Formula & Space group & Case & lab value & Theory & Remark & Theoretical band gap [eV] \\
\hline
monoclinic HfSnC$_2$ & No. 8 & - & - & PBE & - & 1.8 \\
rock-salt AgCl & Fm-3m & (110) surface, 21.2 Å film & bulk AgCl (Fm-3m): band gap = 3.2 eV (indirect) & PBEsol & - & 0.8 \\
hexagonal ordered NbW$_{0.5}$Mo$_{1.5}$S$_3$Se$_3$ & No. 189 & - & - & HSE06 & - & 0.0 \\
Pt$_3$Au$_2$Cu & - & (100)-oriented film, ~9 Å thick, indexed on the ordered crystal's axes, outermost Au replaced by Ni & - & PBEsol & - & 0.0 \\
In3AlP3Sb & Aem2 & - & - & BLYP+D3(BJ) & - & 0.3 \\
monoclinic SrVN$_2$(010) surface & No. 14 & 7.3-Å-thick slab & - & PBE & - & 0.0 \\
wurtzite AlP(11$\bar{2}$0) surface & - & 7.7-Å-thick slab & bulk AlP (F-43m): band gap = 2.45 eV (300 K) & r²SCAN+D3(BJ) & - & 2.2 \\
orthorhombic ordered Ba$_{0.5}$Sr$_{0.5}$TiO$_3$ & No. 38 & - & Ba0.5Sr0.5TiO3 (alloy, Pm-3m): optical gap = 3.05 eV (film, spin-coated at 5500 rpm on Si, annealed at 850 C, Tauc plot from reflectance) & HSE06 & - & 3.3 \\
B2PN & - & sheet & - & PBE & - & 1.7 \\
hexagonal VMoN$_2$(11$\bar{2}$0) surface & No. 187 & 6.9-Å-thick slab & - & PBE & - & 0.0 \\
L12 Au$_3$Ag & No. 221 & - & - & AM05 & - & 0.0 \\
monoclinic WTeMo$_2$O$_{12}$ & No. 8 & - & - & HSE06 & - & 2.1 \\
tetragonal CuCl & No. 138 & two-dimensional structure, 1 monolayer & bulk CuCl (F-43m): band gap = 3.3 eV (approximate) & PBE+D3(BJ) & - & 2.6 \\
trigonal HgAs$_2$O$_6$(11$\bar{2}$0) surface & No. 162 & 5.0-Å-thick slab & - & HSE06@PBE & - & 4.3 \\
monoclinic GaP & No. 12 & - & GaP (phase not stated): band gap = 2.35 eV (indirect, X valley, extrapolated to 0 K) & PBEsol & - & 0.7 \\
monoclinic Cd$_2$ZnSSe$_2$(010) surface & No. 8 & 4.2-Å-thick slab & - & HSE06@PBE & - & 3.0 \\
monoclinic In$_2$GaPAs$_2$ & No. 8 & - & - & RPBE & - & 0.3 \\
rhombohedral YAlIn$_2$N$_4$ & No. 166 & - & - & TPSS & - & 1.5 \\
monoclinic Y$_2$Hf$_2$O$_7$ & No. 12 & - & - & AM05 & - & 4.5 \\
Cs2O & R-3m & (11-20) surface, 4.3 Å film & bulk Cs2O (R-3m): band gap = 2.0 eV & HSE06 & - & 1.5 \\
ordered Sn$_{1.5}$Ge$_{1.5}$H & - & two-dimensional structure & - & PBEsol & - & 0.0 \\
RhTe2 & Pnnm & - & RhTe2 (Pa-3): band gap = 0 eV (a metal, no gap) & PBEsol & - & 0.0 \\
Al4N2SbP & Pm & - & - & r²SCAN+D3(BJ) & - & 0.0 \\
monoclinic CdMnCl$_4$ & No. 10 & - & - & rev-vdW-DF2 & - & 1.8 \\
WMoB2 & I-4m2 & - & - & PBEsol & - & 0.0 \\
rhombohedral Ta$_2$Mo$_2$O$_{11}$ & No. 166 & two-dimensional structure, 2L & - & HSE06@PBE & - & 4.4 \\
monoclinic GaAlO$_3$(010) surface & No. 9 & 8.4-Å-thick slab & GaAlO3 (alloy, R-3c): band gap = 6.45 eV (film, XPS energy-loss onset) & r²SCAN+rVV10 & - & 3.7 \\
WMo2Si6 & C222 & - & - & PBE & - & 0.0 \\
FeB & Pnma & (001) surface, 9.9 Å film & bulk FeB (Pnma): band gap = 0 eV (a metal, no gap) & PBEsol & - & 0.0 \\
rock-salt ScN & Fm-3m & (001) surface, 9.0 Å film & bulk ScN (rock salt, Fm-3m): band gap = 1.2 eV (ARPES) & PBE & doubtful: the gap is so narrow that the bands may be crossed or inverted & 0.1 \\
ordered PtSe$_{0.75}$S$_{1.25}$ & - & two-dimensional structure & - & GFN1-xTB (tight binding) & - & 1.2 \\
orthorhombic Mg$_3$RuC$_4$(100) surface & No. 71 & 5.1-Å-thick slab & - & r²SCAN+D3(BJ) & - & 0.0 \\